Calculations on a strontium-for-yttrium substitution (Sr$_{Y}$) (10-fold site) in hexagonal Y$_4$As$_2$S$_3$ (space group P$\bar{6}$m2) (1 in 12) with PBEsol yield a substitution energy of 1.04 eV.
With PET-OMat-S (machine-learned potential), we obtain for the (11$\bar{2}$0) facet of rhombohedral GaAlSb$_2$ (space group R3m) (6.5 Å film) a surface energy σ of 0.51 J/m².
As measured, YPO4 (I41/amd) has a volume of 11.87 Å³/atom (diffraction). Calculations on tetragonal YPO$_4$ with LDA yield a volume per atom of 11.5 Å^3/atom.
Calculations on a neutral germanium vacancy defect (Vac$_{Ge}$) in rhombohedral Ge$_3$Si$_3$N$_8$ (space group R3) (28-atom cell, from the pure elements) with PW91 (remark: doubtful: it includes the strain energy of another functional's geometry) yield a formation energy E$_f$ of 7.81 eV.
With LDA, we obtain for the (100) surface of SrHfO3 (space group Pnma) (11.5 Å film) (remark: doubtful: it includes the strain energy of another functional's geometry) a surface energy σ of 1.66 J/m².
With rev-vdW-DF2, we obtain for a chromium-for-tungsten substitution (Cr$_{W}$) in trigonal TaWS$_3$Te (space group P3m1) (1 in 4) (remark: doubtful) a lattice parameter a of 3.328 Å, a lattice parameter c of 12.53 Å, an average bond length at the dopant site (6 nearest neighbors) of 2.504 Å and a ΔV/V (per-atom volumes) of -1.016 %.
With HSE03, we obtain for an ultrathin sheet of rhombohedral PbTiCl$_6$ (space group R3) (1 layer) (remark: doubtful) an electron affinity of 5.31 eV.
Calculations on a neutral native oxygen interstitial (O$_{i}$) in cubic SrTiO$_3$ (40-atom cell) with PBE yield a cell spin magnetic moment of 2 μ_B and a largest single-site spin moment (m$_{max}$) of 0.985 μ_B.
Calculations on the (110) facet of cubic ZrC (9.9 Å film) with r2SCAN yield a computed electronic band gap of 0.00 eV.
Calculations on orthorhombic WMoIrCu$_5$ (space group Amm2) with PBEsol yield a density of electronic states g(E) within roughly 0.4 eV on either side of the Fermi level of 0.689 states/eV per atom.
Calculations on a sulfur-for-nitrogen substitution (S$_{N}$) (site 2 of 3) in trigonal NbMo$_3$CN$_3$ (space group P3m1) (1 in 12) with PBEsol yield a substitution energy of 1.74 eV.
Calculations on the (11$\bar{2}$0) facet of rhombohedral NaLiCl$_2$ (space group R$\bar{3}$m) (5.6 Å film) with r2SCAN yield a computed lowest direct bandgap of 5.129 eV.
In experiments on SnTe (cubic, Fm-3m), the electron affinity is 4.5 eV (298 K). With r2SCAN, we obtain for the (001) surface of rock-salt SnTe (space group Fm-3m) (12.6 Å film) (remark: doubtful: the k-points may have missed a band edge, or a crossing of bands) an electron affinity of 3.46 eV.
Calculations on monoclinic Mg$_5$ZnO$_6$ (space group C2/m) with PBEsol yield a volume per atom of 9.4 Å^3/atom.
Calculations on a (0001)-oriented film of RhPd$_2$ (about 14 Å thick ({111} on the underlying cubic axes), with Cu for the outermost Pd) with PBE yield a density of electronic states g(E) within roughly 0.2 eV on either side of the Fermi level of 1.536 states/eV per atom, a spin polarization near the Fermi level of -13.43 % and a largest single-site spin moment (m$_{max}$) of 0.471 μ_B.
Calculations on an ultrathin sheet of rhombohedral SnZnSe$_2$ (space group R3m) (2 layers) with SevenNet-l3i5+D3(BJ) (machine-learned potential) yield an energy of cleavage of 0.38 J/m².